DFT results

ScGe2GaTe5 (P3m1); rVV10; density of states within about 0.2 eV of the Fermi energy: 0.422 states/eV per atom
wurtzite aluminium antimonide (P63mc), -1.5% strain applied along the [0001] axis; PET-OMat-S (machine-learned potential); cell volume per atom: 30.0 A^3/atom; vs experimental value: unstrained AlSb (F-43m): volume 28.86 Å³/atom (diffraction)
Sc2CaSnO6 (R3); PBE; calculated density: 4.466 g cm⁻³; mean nearest-neighbour distance: 2.095 Å; cell length a: 5.499 Å; lattice parameter c: 14.68 Å; avg. NN distance at the Ca site (3 neighbors): 2.285 Å
PbLa2SnO6 (R3); PBEsol; effective mass of electrons: 1.71 m_0
Cd7ZnS8 (P3m1), in the unit cell of Cd7ZnSe8; HSE06@PBE; calculated minimum direct band gap: 1.772 eV
Mg2Zn3O5 (R-3m), under 9 GPa pressure; SevenNet-0 (machine-learned potential); cell volume per atom: 9.5 A^3/atom
PbSnMgS3 (I4mm); PET-OMAD-S (machine-learned potential) (remark: without LO-TO splitting); top zone-centre optical mode: 324 cm-1
PbSbO3 (Fm-3m); PBEsol; cell length a: 8.357 Å; calculated density: 8.580 g cm⁻³; mean nearest-neighbour distance: 2.212 Å
Cu2HgSiSe4 (I-4); HSE06; calculated minimum direct band gap: 1.067 eV
rock-salt SiC (Fm-3m), +3.6% uniaxial strain along [111]; PBE; cell length a: 4.105 Å; calculated density: 3.852 g cm⁻³; mean nearest-neighbour distance: 2.053 Å; minimum first-shell distance around Si: 2.053 Å; longest Si–neighbour distance in the first coordination sphere: 2.053 Å; mean transverse strain ε_trans: -0.034 %; vs experimental value: unstrained SiC (6H, P63mc): density 3227 kg/m³ (ceramic)
aluminum orthoniobate (AlNbO4) (P-4m2), in the unit cell of ScNbO4; MACE-MPA-0 (machine-learned potential); min. optical phonon freq. at Γ (imag. as negative): 11.74 cm-1
TiNbVSi6 (P2); SevenNet-l3i5 (machine-learned potential); cell volume per atom: 14.0 A^3/atom
PbZnSeTe (R3m), under 2 GPa pressure; PBE; cell volume per atom: 25.8 A^3/atom
PdPt3 (R-3m); PW91; calculated VBM–CBM gap: 0.00 eV
WSnS4 (Pmn21); rev-vdW-DF2; cell length a: 3.450 Å; unit-cell edge length b: 6.586 Å; lattice parameter c: 11.36 Å; calculated density: 5.542 g cm⁻³; mean nearest-neighbour distance: 2.420 Å
W2S3Te (Imm2), +0.5% strain applied along the [100] axis; PET-OMat-S+D3(BJ) (machine-learned potential); strain energy per atom: 0.262 meV/atom; σ (uniaxial, tension positive): 0.838 GPa